Simulation summary

vdW-DF3-opt2 predicts that Ca$_{2}$PN$_{3}$ (space group Cmc2$_{1}$) has a reciprocal of the direction-averaged inverse hole effective mass of 1.793 m_0. MS2 gives AgSr$_{4}$ (space group Pm-3m) a calculated band gap E$_{g}$ of 0.00 eV. hybrid DFT (HSE06) predicts that BiPbCsI$_{6}$ (space group P312) has a calculated lowest direct band-gap energy E$_{dir}$ of 3.433 eV. DFT (LDA) predicts that MgK2ZnF6 (space group Fm-3m, No. 225) has an E$_{f}$ of -3.25 eV per atom. HISS predicts that Ga$_{2}$InB$_{2}$As$_{5}$ (space group R3m) (at p = 1.5 GPa) has a calculated band gap E$_{g}$ of 0.62 eV. DFT (PBEsol) gives GaAuNi$_{2}$ (space group Fm-3m) (remark: doubtful: the cell is unstable against strain in DFT) an elastic stiffness coefficient c$_{11}$ of 174.9 GPa, an elastic stiffness coefficient c$_{12}$ of 193.5 GPa and an elastic stiffness coefficient c$_{44}$ of 45.77 GPa. DFT (PBEsol) predicts that TaNbAs2P2 (space group P-1) has a modulus of rigidity (Hill average) of 103.7 GPa, an aggregate Young's modulus Y (VRH) of 253.9 GPa, a maximum zone-centre vibrational frequency of the computational cell of 372.5 cm^-1, a mixing enthalpy with respect to C2/m NbAsP and C2/m TaAsP of -0.690 meV per atom, a VRH Poisson's ratio of 0.225 and a longitudinal acoustic velocity (polycrystalline average) of 6.026 km/s. DFT (LDA) predicts that VHfWC3 (space group P-3m1) has a calculated band gap E$_{g}$ of 0.00 eV. DFT (r2SCAN) predicts that Ba$_{4}$PoTe$_{3}$ (space group Pm-3m) ((001)-plane biaxial strain: +2.4%) has a V/N of 46.6 A^3/atom. MEAM (force field) predicts that L10 FePt (space group P4/mmm) (at 12 GPa) has a V/N of 12.7 A^3/atom. In experiments on FePt (P4/mmm) at ambient pressure, the volume is 13.80 Å³/atom (diffraction). N12 gives AuBiS2 (space group R-3m) (-1.5% biaxial strain in the (0001) plane) a lowest zone-center optical phonon frequency (negative if imaginary) of 40.68 cm^-1, a mean clamped-ion dielectric constant of 8.889 and an isotropically averaged refractive index n(λ → ∞) of 2.981. DFT (LDA) gives SnTi$_{2}$ (space group P6$_{3}$/mmc) (at p = 12 GPa) a lowest zone-center optical phonon frequency (negative if imaginary) of 73.95 cm^-1. PET-OMat-S+D3(BJ) (machine-learned potential) gives InBiSb$_{2}$S$_{6}$ (space group Cm) a V/N of 23.9 A^3/atom. DFT (r2SCAN) predicts that TlAgSe$_{2}$ (space group R-3m) (biaxially strained by +2.4% in the (11-20) plane, cell otherwise fixed) has a lowest zone-center optical phonon frequency (negative if imaginary) of -30.49 cm^-1. DFT (r2SCAN) predicts that WHfN$_{2}$ (space group P-6m2) has a density of states N(E) averaged over approximately E$_{F}$ ± 0.2 eV of 0.387 states/eV per atom and an average Fermi velocity of 6.108 10⁵ m/s. DFT (PBEsol) gives MgSr$_{2}$Sb$_{2}$ (space group Cmc2$_{1}$) (under uniaxial strain of -0.8% in the [001] direction) an E$_{strained}$ − E$_{unstrained}$ of 0.144 meV per atom and a uniaxial stress σ (positive in tension) of -0.175 GPa. r²SCAN+rVV10 predicts that Sn$_{2}$O$_{3}$ (space group R-3) ((0001)-plane biaxial strain: +1.2%) has a calculated lowest direct band-gap energy E$_{dir}$ of 2.916 eV. PET-OMAD-S (machine-learned potential) predicts that Zr3MoC2N2 (space group P-6m2) (remark: without LO-TO splitting) has an ω$_{max}$(Γ) of 683 cm^-1. DFT (PBEsol) gives HfNb2N (space group P4/nmm) (+1% biaxial strain in the (001) plane) (remark: without LO-TO splitting) an ω$_{max}$(Γ) of 569 cm^-1. PET-MAD-S 1.6 (machine-learned potential) gives InGaAl2Sb4 (space group P3m1) a V/N of 30.7 A^3/atom. DFT (r2SCAN) gives Ag2CdSiTe4 (space group I-42m) an electron band mass of 0.09 m_0. SG4 predicts that beta-PbO$_{2}$ (space group P4$_{2}$/mnm) (biaxially strained by +1.5% in the (110) plane, cell otherwise fixed) (remark: without LO-TO splitting) has an ω$_{max}$(Γ) of 583 cm^-1. Experimentally, unstrained PbO2 (P42/mnm) has a highest zone-centre phonon of 653 cm⁻¹ (Raman). vdW-DF-cx gives spinel In$_{2}$CdO$_{4}$ (space group Fd-3m) ((110)-plane biaxial strain: -1%) an E$_{strained}$ − E$_{unstrained}$ of 1.746 meV per atom and an average in-plane stress (tensile positive) of -1.960 GPa. DFT (r2SCAN) predicts that OsNaF$_{6}$ (space group R-3) has a lowest zone-center optical phonon frequency (negative if imaginary) of -64.21 cm^-1.